At the PBE+D3(BJ) level, monoclinic ReMoS2Se2 (space group Pm) (-1.2% equibiaxial strain in (001)) shows a lattice constant a of 5.551 Å, a lattice constant b of 3.109 Å, a lattice constant c of 12.63 Å, a density of 7.684 g/cm³, a mean distance to the nearest neighbour of 2.428 Å and a shortest distance from Se to its first shell of neighbours of 2.505 Å.
According to PBE+U, orthorhombic Hg6Gd3Ge5 (space group Pmmn) has a lattice constant a of 4.082 Å, a lattice constant b of 13.27 Å and a lattice constant c of 12.16 Å.
At the r2SCAN level, cubic Y4Sb2Te3 (space group P-43m) (external pressure of 8 GPa) shows a lattice constant a of 6.731 Å, a density of 5.348 g/cm³, a mean distance to the nearest neighbour of 2.901 Å, a shortest distance from Sb to its first shell of neighbours of 2.875 Å, a longest distance from Sb to its first shell of neighbours of 2.954 Å and a change in volume of -17.62 %.
At the rev-vdW-DF2 level, TaWSe2Te2 (space group P3m1) (+1% biaxial strain in the (0001) plane) shows a lattice constant a of 3.522 Å, a lattice constant c of 13.48 Å, a density of 8.917 g/cm³, a mean distance to the nearest neighbour of 2.651 Å, a shortest distance from W to its first shell of neighbours of 2.582 Å and a longest distance from W to its first shell of neighbours of 2.745 Å.
At the PBE level, paraelectric LiNbO3 (space group R-3c) (+1.5% biaxial strain in the (11-20) plane) shows a lattice constant a of 5.272 Å, a lattice constant c of 14.00 Å, a density of 4.424 g/cm³, a mean distance to the nearest neighbour of 1.996 Å, a shortest distance from Nb to its first shell of neighbours of 1.996 Å and a longest distance from Nb to its first shell of neighbours of 2.015 Å. Measurements on unstrained LiNbO3 (R-3c) find a = 5.138, c = 13.499 Å (diffraction). Measurements on unstrained LiNbO3 (trigonal 3m, R3c) find a density of 4.64 g/cm³ (single crystal).
According to LDA, YSc3InN5 (space group Cm) (+2.4% uniaxial strain along [010]) has a lattice constant a of 10.56 Å, a lattice constant b of 3.307 Å, a lattice constant c of 7.864 Å, a density of 5.659 g/cm³, a mean distance to the nearest neighbour of 2.207 Å and a shortest distance from In to its first shell of neighbours of 2.280 Å.
According to PBE+D3(BJ), Sn2PtS4Se2 (space group P3m1) (at 4 GPa) has a lattice constant a of 3.674 Å, a lattice constant c of 15.28 Å, a density of 6.683 g/cm³, a mean distance to the nearest neighbour of 2.539 Å, a shortest distance from Sn to its first shell of neighbours of 2.562 Å and a longest distance from Sn to its first shell of neighbours of 2.662 Å.
At the PBEsol level, monoclinic Ni6PtIrSi8 (space group Pm) (-2.4% equibiaxial strain in (001)) shows a lattice constant a of 5.073 Å, a lattice constant b of 3.308 Å, a lattice constant c of 11.70 Å, a density of 8.155 g/cm³, a mean distance to the nearest neighbour of 2.284 Å and a shortest distance from Pt to its first shell of neighbours of 2.350 Å.
At the PBEsol level, orthorhombic strontium titanium trioxide (space group Imma) (uniaxial strain ε = -1% along [100]) shows a lattice constant a of 5.453 Å, a lattice constant b of 7.794 Å, a lattice constant c of 5.538 Å, a density of 5.178 g/cm³, a mean distance to the nearest neighbour of 2.077 Å and a shortest distance from Ti to its first shell of neighbours of 1.948 Å. When unstrained SrTiO3 (perovskite, cubic, Pm-3m) is measured, the density is 5.116 g/cm³ (298 K, X-ray).
According to PBEsol, PdNiSi2 (space group Pmn21) (+2.4% uniaxial strain along [010]) has a lattice constant a of 3.309 Å, a lattice constant b of 5.499 Å, a lattice constant c of 5.853 Å, a density of 6.900 g/cm³, a mean distance to the nearest neighbour of 2.336 Å and a shortest distance from Si to its first shell of neighbours of 2.328 Å.
According to PBE+U, monoclinic FeVBaO4 (space group Cm) has a lattice constant a of 19.58 Å, a lattice constant b of 8.559 Å, a lattice constant c of 5.494 Å and a β of the conventional cell of 90.10 °.
At the PBE+D3(BJ) level, CdCl2-type anhydrous magnesium chloride (external pressure of 2 GPa) shows a lattice constant a of 3.567 Å, a lattice constant c of 16.77 Å, a density of 2.566 g/cm³, a mean distance to the nearest neighbour of 2.476 Å, a shortest distance from Cl to its first shell of neighbours of 2.476 Å and a longest distance from Cl to its first shell of neighbours of 2.476 Å. Experimentally, MgCl2 (chloromagnesite, R-3m) at ambient pressure has a = 3.632, c = 17.795 Å (298 K, X-ray diffraction). Experimentally, MgCl2 (rhombohedral, R-3m) at ambient pressure has a density of 2.32 g/cm³.
According to PBEsol, cubic SnPdRhCo (space group F-43m) (external pressure of 15 GPa) has a lattice constant a of 6.038 Å, a density of 11.68 g/cm³, a mean distance to the nearest neighbour of 2.614 Å and a mean distance from the Co site to its 8 nearest neighbours of 2.614 Å.
At the PBE level, orthorhombic AlNbB4 (space group Pmmm) (+1.2% equibiaxial strain in (100)) shows a lattice constant a of 3.030 Å, a lattice constant b of 3.350 Å, a lattice constant c of 5.347 Å, a density of 4.991 g/cm³, a mean distance to the nearest neighbour of 1.974 Å and a shortest distance from B to its first shell of neighbours of 1.736 Å.
At the rev-vdW-DF2 level, trigonal AlB5N4P2 (space group P3m1) (external pressure of 1 GPa) shows a lattice constant a of 2.831 Å, a lattice constant c of 18.50 Å, a density of 2.574 g/cm³, a mean distance to the nearest neighbour of 1.685 Å, a shortest distance from P to its first shell of neighbours of 1.749 Å and a longest distance from P to its first shell of neighbours of 1.761 Å.
At the PBE level, rhombohedral Sr2BaP2O8 (space group R-3m) (+3% equibiaxial strain in (0001)) shows a lattice constant a of 5.685 Å, a lattice constant c of 20.14 Å, a density of 4.439 g/cm³, a mean distance to the nearest neighbour of 1.795 Å, a shortest distance from P to its first shell of neighbours of 1.555 Å and a longest distance from P to its first shell of neighbours of 1.569 Å.
At the PBE level, orthorhombic PbZrSi2O8 (space group Pmmm) shows a lattice constant a of 3.012 Å, a lattice constant b of 6.586 Å, a lattice constant c of 6.733 Å, a density of 6.000 g/cm³, a mean distance to the nearest neighbour of 1.913 Å and a shortest distance from Pb to its first shell of neighbours of 2.060 Å.
According to PBEsol, Cu3S2Se (space group P-6m2) (-1.5% biaxial strain in the (0001) plane) has a lattice constant a of 3.744 Å, a lattice constant c of 16.72 Å, a density of 5.461 g/cm³, a mean distance to the nearest neighbour of 2.224 Å, a shortest distance from Cu to its first shell of neighbours of 2.162 Å and a longest distance from Cu to its first shell of neighbours of 2.327 Å.
According to PBEsol, tetragonal TiNbSr2O6 (space group P4/mmm) (-1% equibiaxial strain in (001)) has a lattice constant a of 5.535 Å, a lattice constant c of 3.991 Å, a density of 5.595 g/cm³, a mean distance to the nearest neighbour of 2.121 Å, a shortest distance from Nb to its first shell of neighbours of 1.970 Å and a longest distance from Nb to its first shell of neighbours of 1.996 Å.
According to PBE, rock-salt neodymium(II) oxide has a lattice constant a of 5.035 Å, a density of 8.340 g/cm³ and a mean distance to the nearest neighbour of 2.517 Å. Measurements on it find a = 5.007 Å (rocksalt, 300 K, powder XRD).
At the LDA level, rhombohedral In2Cs2Br3F3 (space group R3m) (+3.6% equibiaxial strain in (0001)) shows a lattice constant a of 7.471 Å, a lattice constant c of 16.80 Å, a density of 4.859 g/cm³, a mean distance to the nearest neighbour of 2.542 Å, a shortest distance from In to its first shell of neighbours of 2.069 Å and a longest distance from In to its first shell of neighbours of 2.701 Å.
At the PBE level, trigonal Si3Ge2Sn (space group P3m1) shows a lattice constant a of 4.059 Å, a lattice constant c of 10.01 Å, a density of 4.048 g/cm³, a mean distance to the nearest neighbour of 2.451 Å, a shortest distance from Ge to its first shell of neighbours of 2.403 Å and a longest distance from Ge to its first shell of neighbours of 2.575 Å.
According to rev-vdW-DF2, tetragonal tungsten(VI) sulfide (space group P4/nmm) (external pressure of 3 GPa) has a lattice constant a of 6.275 Å, a lattice constant c of 5.324 Å, a density of 4.436 g/cm³, a mean distance to the nearest neighbour of 2.209 Å and a shortest distance from W to another atom of 2.122 Å.
At the PBE level, Cu3Au-type Cu3Pt (external pressure of 5 GPa) shows a lattice constant a of 3.695 Å, a density of 12.70 g/cm³, a mean distance to the nearest neighbour of 2.613 Å, a shortest distance from Pt to its first shell of neighbours of 2.613 Å, a longest distance from Pt to its first shell of neighbours of 2.613 Å and a change in volume of -2.747 %. When Cu3Pt (ordered Cu3Au type, Pm-3m) at ambient pressure is measured, a = 3.682 Å.
According to PBE, rhombohedral Ni4GeSi3 (space group R3) (-0.5% equibiaxial strain in (0001)) has a lattice constant a of 6.402 Å, a lattice constant c of 8.059 Å, a density of 6.821 g/cm³, a mean distance to the nearest neighbour of 2.380 Å, a shortest distance from Ni to its first shell of neighbours of 2.357 Å and a longest distance from Ni to its first shell of neighbours of 2.888 Å.
At the LDA level, monoclinic Al4Mg3 (space group C2/m) shows a lattice constant a of 9.780 Å, a lattice constant b of 2.944 Å, a lattice constant c of 8.839 Å, a density of 2.369 g/cm³, a mean distance to the nearest neighbour of 2.904 Å and a β of the conventional cell of 95.16 °.
At the PBE level, trigonal InAgOS (space group P3m1) (external pressure of 2 GPa) shows a lattice constant a of 3.735 Å, a lattice constant c of 6.496 Å, a density of 5.729 g/cm³, a mean distance to the nearest neighbour of 2.315 Å, a shortest distance from O to its first shell of neighbours of 2.213 Å and a longest distance from O to its first shell of neighbours of 2.405 Å.
At the PBEsol level, monoclinic Cu7Ni (space group C2/m) (-1.2% equibiaxial strain in (001)) shows a lattice constant a of 8.607 Å, a lattice constant b of 4.983 Å, a lattice constant c of 4.377 Å, a density of 9.417 g/cm³, a mean distance to the nearest neighbour of 2.482 Å and a shortest distance from Cu to its first shell of neighbours of 2.476 Å.
At the PBEsol level, monoclinic Ni2CoPtSi4 (space group Pm) (uniaxial strain ε = +1.6% along [010]) shows a lattice constant a of 5.169 Å, a lattice constant b of 3.412 Å, a lattice constant c of 5.681 Å, a density of 8.017 g/cm³, a mean distance to the nearest neighbour of 2.290 Å and a shortest distance from Si to its first shell of neighbours of 2.224 Å.
According to r2SCAN, monoclinic Cu2AgGe (space group Pm) (uniaxial strain ε = -3% along [010]) has a lattice constant a of 4.729 Å, a lattice constant b of 4.110 Å, a lattice constant c of 5.866 Å, a density of 8.966 g/cm³, a mean distance to the nearest neighbour of 2.548 Å and a shortest distance from Ge to its first shell of neighbours of 2.484 Å.
According to PBEsol, trigonal Ni4Co3Ge4 (space group P3m1) (-1% equibiaxial strain in (11-20)) has a lattice constant a of 3.900 Å, a lattice constant c of 9.717 Å, a density of 9.021 g/cm³, a mean distance to the nearest neighbour of 2.322 Å, a shortest distance from Co to its first shell of neighbours of 2.252 Å and a longest distance from Co to its first shell of neighbours of 2.602 Å.
At the r2SCAN level, HfTiN2 (space group C2/m) shows a lattice constant a of 10.29 Å, a lattice constant b of 3.106 Å, a lattice constant c of 5.412 Å, a density of 9.922 g/cm³, a mean distance to the nearest neighbour of 2.152 Å and a β of the conventional cell of 99.97 °.